Computed values

## C14 HfAl2 (P63/mmc), (10-10) surface, 9.0 Å film
DFT-PBEsol results
work function φ: 4.0 eV

## BaAlSi (11-20) surface (P-6m2), 10.7 Å film
SCAN results
D(E) averaged from about 0.2 eV below to about 0.2 eV above EF: 0.545 states/eV per atom

## xenotime-type lutetium phosphate
DFT-r2SCAN results
calculated energy gap: 6.9 eV
experimental value: optical gap = 8.6 eV (host exciton creation energy)

## TiSnS3Se (P3m1), neutral antisite titanium on the tin sublattice (next to 6 S), 36-atom cell
rVV10 results
remark: doubtful
total spin magnetic moment of the cell: 0.175 μB
largest on-site spin moment: 0.076 μB

## In2Al2BAs5 (Cm), (010) surface, 4.0 Å film
HSE06@PBE results
calculated energy gap: 2.2 eV

## CuAl3 (010) surface (C2/m), 5.6 Å film
DFT-r2SCAN results
work function φ: 4.5 eV

## bismuth oxyselenide (I4/mmm)
DFT-PBEsol results
volume per atom: 18 Å3/atom
experimental value: volume = 18.49 Å³/atom (diffraction)

## chromium, film, in (111) orientation,, about 11 Å thick, with Co for the outermost Cr
rVV10 results
D(E) averaged from about 0.2 eV below to about 0.2 eV above EF: 0.877 states/eV per atom
spin polarization around the Fermi energy: -4.20 %
largest on-site spin moment: 1.130 μB

## TaNbP2 (Imm2), sulfur incorporated on the phosphorus sublattice (next to 4 Nb and 2 Ta), under +0.5% of biaxial strain in the (010) plane ({100} on the underlying tetragonal axes), 1 in 18
DFT (LDA) results
a: 3.275 Å
lattice parameter b: 3.311 Å
cell length c: 11.30 Å
avg. dopant–NN distance (6 neighbors): 2.503 Å
ΔV_atom/V_atom: -0.228 %

## Sb2SeTe2 (R3m), two-dimensional structure, 2 layers
HSE06@PBE results
remark: doubtful
EA: 3.9 eV

## Hf2ZrC3 (P-3m1), P substituting for C (next to 3 Hf and 3 Zr), 1 in 12
revPBE results
D(E) averaged from about 0.4 eV below to about 0.4 eV above EF: 0.168 states/eV per atom

## Pt2SSe3 (P2/m), two-dimensional structure, 1 layer
DFT (LDA) results
remark: doubtful: it includes the strain energy of another functional's geometry
formation energy: -0.3 eV/atom